trigonal ordered Hg0.5Zn0.5S [P3m1] by rSCAN → volume 23 Å³ per atom
monoclinic ordered Hf0.5Zr0.5S2 [P2_1/m] by PBE → mean distance from the S site to its 2 nearest neighbours 2.594 Å
Cs2AgBiF6 [Fm-3m] by MACE-MPA-0 (machine-learned potential) → volume 22 Å³ per atom
hexagonal CSi [P-6m2] by GFN1-xTB (tight binding) → volume 10 Å³ per atom; vs measured: CSi (24-layer polytype, R3m): volume 10.37 Å³/atom (diffraction)
hexagonal AlBaCl2GaO3 [P-62c] by SevenNet-0 (machine-learned potential) (remark: without LO-TO splitting) → highest zone-center phonon 785 cm⁻¹
stannite-type Cu2MnS4Sn by PBE → magnetic moment 0.6 μB per atom; vs measured: saturation moment per atom 0.5875 μB (in a saturating field, 1.4 K, vibrating-sample magnetometry)
monoclinic ordered Ge0.5Si0.5O2 [Cc], (001) biaxial strain, ε = -2.4% by HSE06@PBE → calculated smallest direct gap 6.313 eV
SnGe2O6 [C2], -2% biaxial strain in the (010) plane by MACE-MPA-0 (machine-learned potential) → energy relative to the unstrained cell 2.908 meV/atom, mean in-plane stress, positive in tension -1.557 GPa
tetragonal Na [I4/mmm] by PET-OMat-S (machine-learned potential) → shear modulus (Hill average) 2.62 GPa, Young's modulus (Hill average) 7.08 GPa, elastic constant C11 8.87 GPa, elastic constant C12 7.48 GPa, elastic constant C13 7.42 GPa, elastic constant C33 9.10 GPa; vs measured: Na (Im-3m): shear modulus 2.53 GPa; Na (bcc, Im-3m): Young's modulus 6.8 GPa
In2GaAlO6 [Cm] by MACE-MPA-0 (machine-learned potential) → bulk modulus 132 GPa
B2NP, two-dimensional (2D) nanosheet, uniaxial strain of +1.6% parallel to the shortest primitive vector by HSE06 → calculated smallest direct gap 3.045 eV
orthorhombic AgPt2Zn [Pmmm], (100) biaxial strain, ε = +2% by WC → density of states within about 0.2 eV of the Fermi level 0.364 states/eV per atom, mean Fermi velocity 7.654 10⁵ m/s
Zr2Rh [I4/mcm], -2.25% biaxial strain in the (001) plane by PBEsol → lowest optical phonon at the zone centre (negative if imaginary) 100.0 cm⁻¹
monoclinic HfO4V [Cm] by PBEsol → formation energy -3.0 eV per atom
ZrSi5Ge6 [P3m1] by PET-OMat-S (machine-learned potential) (remark: without LO-TO splitting) → highest zone-center phonon 388 cm⁻¹
rhombohedral ordered In0.5Ga0.5Te [R-3m] by r2SCAN+rVV10 → density of states within about 0.2 eV of the Fermi level 0.411 states/eV per atom, mean Fermi velocity 9.027 10⁵ m/s